We ran DFT-HSE06 on orthorhombic diantimony triselenide (Pnma) and found that its theoretical direct gap E_g^dir is 1.50 eV. As measured, it has a smallest direct gap of 1.17 eV (orthorhombic, 298 K).
We ran BEEF-vdW on TbIG (TbIG) (remark: 4f moments left out) and found that its total magnetic moment per atom is 0.25 Bohr magnetons per atom. Experimentally, it has a saturation moment per atom of 0.91 μB (garnet, 0 K).
We ran r2SCAN+rVV10, Reuss's bound, as under hydrostatic pressure on magnesite (magnesium carbonate) (R-3c) and found that its bulk modulus is 118 GPa. Experimentally, MgCO3 (R-3c) has a bulk modulus of 114 GPa (magnesite).
When stannite CZGeSe is calculated with PBE0, the heat of formation is -0.50 eV/atom.
When neodymium ditelluride (P4/nmm) is calculated with r2SCANh, the length of lattice vector a is 4.501 Å and the c lattice constant is 9.162 Å. In the lab, it shows a = 4.377, c = 9.06 Å (Cu2Sb type).
When aluminium oxide hydroxide (Pmn21) is calculated with r2SCANh, the length of lattice vector a is 2.824 Å, the cell parameter along the b axis is 4.219 Å and the c lattice constant is 4.703 Å. Measurements on it find a = 2.832, b = 4.224, c = 4.713 Å (diffraction, on the paper's own axes).
When Li2O (Fm-3m) (on the r2SCAN structure) is calculated with G0W0@r2SCAN, the theoretical direct gap E_g^dir is 8.72 eV.
When Na3VB6O13 (P212121) is calculated with AM05, the length of lattice vector a is 7.742 Å, the cell parameter along the b axis is 10.292 Å and the c lattice constant is 12.822 Å. When it is measured, a = 7.736, b = 10.188, c = 12.57 Å (273 K, diffraction, on the paper's own axes).